DFT results

According to r²SCAN+SOC, elemental tantalum (Im-3m) (under biaxial strain of -0.5% in the (111) plane) has a density of states within about 0.2 eV of the Fermi level of 1.308 states/eV per atom, a mean Fermi velocity of 5.931 10⁵ m/s, a Drude plasma energy (mean over directions) of 8.721 eV, a Drude plasma energy (in the basal plane) of 8.722 eV, a Drude plasma energy (along c) of 8.719 eV and a resistivity times mean free path, ρλ (mean over directions) of 4.348 10⁻¹⁶ Ω m². When unstrained Ta (Im-3m) is measured, the plasma energy is 6.2 eV and the plasma energy is 7.2 eV (295 K, Drude fit).